Computed values

| crystal | space group | system | method | remark | result | lab value |
|---|---|---|---|---|---|---|
| α-PbO2-type GeO2 | Pbcn | Ag substituting for Ge, 25% Ag | PBE0 | - | calculated widest DOS gap near the Fermi level E_F 1.671 eV; calculated electronic gap between occupied and empty levels 1.579 eV; net spin magnetisation per cell 0.998 μB; maximum atom-resolved spin moment 0.346 μB | undoped GeO2 (rutile, P42/mnm): band gap 4.68 eV |
| ordered Cs0.5K0.5AsF6 | P-1 | - | DFT (LDA) | - | calculated widest DOS gap near the Fermi level E_F 4.995 eV; calculated electronic gap between occupied and empty levels 4.995 eV | - |
| Ge2CO2 | I-4m2 | - | HSE06@PBE | - | calculated widest DOS gap near the Fermi level E_F 2.683 eV; calculated electronic gap between occupied and empty levels 2.683 eV | - |
| ordered In0.5Al0.5As0.75P0.25 | Fmm2 | Hg_In defect, 25% Hg | DFT (r2SCAN) | - | calculated widest DOS gap near the Fermi level E_F 1.039 eV; calculated electronic gap between occupied and empty levels 0.000 eV | - |
| SnSi5Ge6 | Pm | - | GFN1-xTB (tight binding) | - | calculated widest DOS gap near the Fermi level E_F 0.291 eV; calculated electronic gap between occupied and empty levels 0.291 eV | - |
| Na3BiSe4 | I-43m | neutral Vac_Bi defect, 32-atom cell | DFT (r2SCAN) | - | calculated widest DOS gap near the Fermi level E_F 0.709 eV; calculated electronic gap between occupied and empty levels 0.000 eV | - |
| Li2TaNbO6 | R3 | Pd substituting for Li (site 2 of 2), 1 in 8 | HSEsol | doubtful | calculated widest DOS gap near the Fermi level E_F 2.057 eV | - |
| ZrSiC2 | R3m | As substituting for C (next to 1 Si), under +3.6% of biaxial strain in the (0001) plane (on the ordered crystal's own axes), 1 in 14 | DFT (LDA) | - | calculated widest DOS gap near the Fermi level E_F 0.650 eV; calculated electronic gap between occupied and empty levels 0.000 eV | - |
| Sb4SSe2Te3 | - | sheet | DFT (r2SCAN) | - | calculated widest DOS gap near the Fermi level E_F 0.848 eV; calculated electronic gap between occupied and empty levels 0.848 eV | - |
| GeBiSb3Te7 | P3m1 | neutral Vac_Sb defect (site 2 of 3), 36-atom cell | PBEsol0 | - | calculated widest DOS gap near the Fermi level E_F 0.609 eV; calculated electronic gap between occupied and empty levels 0.000 eV | - |
| ordered W0.75Mo0.25S2 | Pmm2 | neutral Vac_S defect (site 3 of 4), 24-atom cell | hybrid DFT (HSE06) | - | calculated widest DOS gap near the Fermi level E_F 0.838 eV; calculated electronic gap between occupied and empty levels 0.838 eV | W0.75Mo0.25S2 (alloy, P63/mmc): band gap 2.27 eV (1 layer, 300 K, scanning tunnelling spectroscopy) |
| WMoTe4 | P-6m2 | - | LDA (VWN) | - | calculated widest DOS gap near the Fermi level E_F 0.726 eV; calculated electronic gap between occupied and empty levels 0.726 eV | - |